Calculated properties

lithium tantalum niobium sulfide (Li₂TaNbS₆) in R3, No. 146 was studied in PET-OMat-S (machine-learned potential) (remark: without LO-TO splitting), where its highest-frequency Γ mode without LO–TO splitting equals 441 1/cm.

Within rVV10, Ge₂V₂Te₅ in P-3m1, No. 164 (remark: without LO-TO splitting) is found to have a highest-frequency Γ mode without LO–TO splitting of 177 1/cm.

AuGaSeTe in P4mm, No. 99 was studied in DFT-PBEsol (remark: without LO-TO splitting), where its highest-frequency Γ mode without LO–TO splitting equals 186 1/cm.

zinc sulfide in F-43m, No. 216 (in the ZnSe lattice) was studied in SevenNet-l3i5 (machine-learned potential) (remark: without LO-TO splitting), where its highest-frequency Γ mode without LO–TO splitting equals 180 1/cm. In experiments on unstrained ZnS (F-43m), the highest zone-centre phonon is 278 cm⁻¹ (at 16 K, by Raman scattering).

SiZrO₄ in I-4m2, No. 119 was studied in SevenNet-l3i5 (machine-learned potential) (remark: without LO-TO splitting), where its highest-frequency Γ mode without LO–TO splitting equals 760 1/cm. As measured, SiZrO4 (zircon, tetragonal, I41/amd) has a highest zone-centre phonon of 1008 cm⁻¹ (Raman spectroscopy).

ordered GaSe₀.₇₅S₀.₂₅ in P-6m2, No. 187 was studied in PET-MAD-S 1.6+D3(BJ) (machine-learned potential) (remark: without LO-TO splitting), where its highest-frequency Γ mode without LO–TO splitting equals 338 1/cm. When GaSe0.75S0.25 (alloy, P-6m2) is measured, the highest zone-centre phonon is 324.9 cm⁻¹ (300 K, Raman scattering).

Within DFT-PBEsol, NbNiAl2 in I-4m2 (+1.5% biaxial strain in the (001) plane) (remark: without LO-TO splitting) is found to have a highest-frequency Γ mode without LO–TO splitting of 372 1/cm.

Within MACE-MPA-0 (machine-learned potential), cadmium sulfide in P6₃mc, No. 186 (in the CdSe lattice) (remark: without LO-TO splitting) is found to have a highest-frequency Γ mode without LO–TO splitting of 227 1/cm. As measured, CdS (F-43m) has a highest zone-centre phonon of 246 cm⁻¹ (film, 4.1 nm, 100 K, in situ resonant Raman).